PBEsol-1/2 gives fersmite (CaNb₂O₆) (r2SCAN-optimized structure) a computed direct band gap of 5.27 eV.
evGW0 gives IrS2 in Pnma (on the r2SCAN structure) a computed direct band gap of 1.16 eV. In experiments on it, the optical gap is 0.9 eV (300 K, direct).
an optimally tuned hybrid with spin-orbit coupling predicts that AgSbO3 in Fd-3m (on the r2SCAN structure) has a computed direct band gap of 3.73 eV. When it is measured, the optical gap is 2.3 eV (at room temperature, by spectroscopic ellipsometry, on a polished pressed pellet).
DD-RSH-CAM with spin-orbit coupling predicts that CuP2 in P21/c (on the r2SCAN structure) has a computed direct band gap of 1.39 eV.
DD-RSH-CAM with spin-orbit coupling gives Na₂In₂GeS₆ in Cc (geometry: r2SCAN-rVV10) a computed direct band gap of 4.27 eV. Measurements on it find a band gap of 3.17 eV (powder, 298 K, UV-vis diffuse reflectance).
HSE06 hybrid DFT predicts that Ag₅IO₆ in R-3c has a computed direct band gap of 1.21 eV. When it is measured, the band gap is 1.4 eV (optical).
PBE0 predicts that LiNbO3-type LiTaO₃ (r2SCAN-optimized structure) has a computed direct band gap of 6.21 eV. Experimentally, it has a smallest direct gap of 4.9 eV (298 K).
optB86b-vdW predicts that Li₂SO₄·H₂O in P2₁ has a computed direct band gap of 5.81 eV.